Calculated properties

Crystal	Symmetry	Case	Functional	Result	expt.
vanadyl molybdate (VMoO₅)	P4/n	-	r²SCAN+U	incompressibility 27 GPa	-
gamma-lithium iron(III) oxide	I4₁/amd	-	DFT-PBE	calculated minimum direct energy gap 0.58 eV	-
MgSiO₂(OH)₂	Pm	-	an optimally tuned hybrid (PBE-based)	calculated lowest direct band gap minus fundamental band gap from the optimally tuned hybrid 0.00 eV; tuned percentage of short-range HF exchange 35.2 %; Wannier spread Ω of the orbital used for tuning 0.91 Å²	-
LiSr4Al3N6	Im-3m	-	DFT (r2SCAN)	ΔH_f -0.59 eV per atom	-
Nb₉Ru₄Os₃ intermetallic	Pm-3m	-	DFT-PBE	G-modulus 56.7 GPa; Young modulus 158 GPa	-
CsTl₃F₄ (cesium thallium fluoride)	Cmm2	-	DFT (r2SCAN)	ΔH_f -2.09 eV per atom	-
CeCu₂In intermetallic	Fm-3m	-	DFT-PBE	incompressibility 81 GPa	bulk modulus 97 GPa (295 K, powder X-ray diffraction under pressure)
NaLiV2Cl6	R3	-	DFT (r2SCAN)	max. atomic moment 2.46 μ_B; μ_0M 0.00 T; energy advantage of parallel spin alignment over the best alternative arrangement -12 meV per magnetic atom	-
KZnAuS₂ (potassium zinc gold sulfide)	Cmme	-	hybrid DFT (HSE06)	calculated electronic band gap 2.37 eV	-
Al9O3N7	R3m	-	hybrid DFT (HSE06)	calculated minimum direct energy gap 4.89 eV	-
cesium hexabromotantalate(V) (CsTaBr₆)	F-43m	-	r²SCAN+rVV10	ρ 4.45 g/cc; energy above the convex hull of competing phases 31 meV/atom; E_coh 3.59 eV per atom	-
Na₂PdGeO₄	P4/nmm	no spin	DFT (r2SCAN)	incompressibility 88 GPa	-